DFT results

| compound | space group | theory | remark | result | experiment |
|---|---|---|---|---|---|
| palladium disulfide | P6_3/mmc | PET-MAD-S 1.6 (machine-learned potential) | doubtful: it includes the strain energy of another functional's geometry | energy relative to the Pbca phase 479.9 meV atom⁻¹ | - |
| V3Te4 | P6_3/m | GGA-PBE | - | atomic volume 23.4 Å³ per atom | V3Te4 (C2/m): volume = 22.29 Å³/atom (diffraction) |
| VNa5O5 | C2/c | r²SCAN | - | largest single-site spin moment (m_max) 0.000 μ_B | - |
| BeBrCl | Ima2 | GW (G₀W₀@PBEsol) | - | calculated VBM–CBM gap 8.26 eV | - |